DFT results

Formula & Symmetry & Case & Functional & Remark & Result & measured \\
\hline
ZnPdSr & P6̄m2, no. 187 & - & PBEsol & - & single-crystal elastic constant C13 37.36 GPa; single-crystal elastic constant C33 56.39 GPa; single-crystal elastic constant C44 25.49 GPa; direction-averaged Drude plasma frequency 5.150 eV; in-plane Drude plasma frequency 5.620 eV; unscreened plasma frequency along c 4.048 eV & - \\
W₅Nb₄ & P3̄m1, no. 164 & - & LDA & - & atomic volume 16 Å³ per atom & - \\
ordered Mg₀.₂₅Zn₀.₇₅S₀.₂₅Te₀.₇₅ & Pmm2, no. 25 & - & r2SCAN & - & highest Γ-point phonon frequency of the simulation cell 285.7 1/cm & - \\
AlIn₂PSb₂ & P1, no. 1 & - & r2SCAN & - & cell length a 4.391 angstrom; cell parameter along the b axis 6.202 angstrom; c 7.556 angstrom; D_calc 4.941 g/cm^3; average nearest-neighbor distance 2.543 angstrom; average distance d_avg from Al to the 4 nearest atoms 2.597 angstrom & - \\
TlZr₄Sc & Cmmm, no. 65 & - & r2SCAN & without LO-TO splitting & highest-frequency Γ mode without LO–TO splitting 207 1/cm & - \\
hcp In & - & - & PBEsol & - & atomic volume 26 Å³ per atom & In (I4/mmm): volume 26.14 Å³/atom (diffraction) \\
SnCdPb₂Se₄ & R3m, no. 160 & +1.6% uniaxial strain along [0001] & HSE06 & - & average transverse strain -0.419 % & - \\
Sn₃TiC₄ & P3m1, no. 156 & - & r2SCAN & - & ΔH_f 0.5 eV per atom & - \\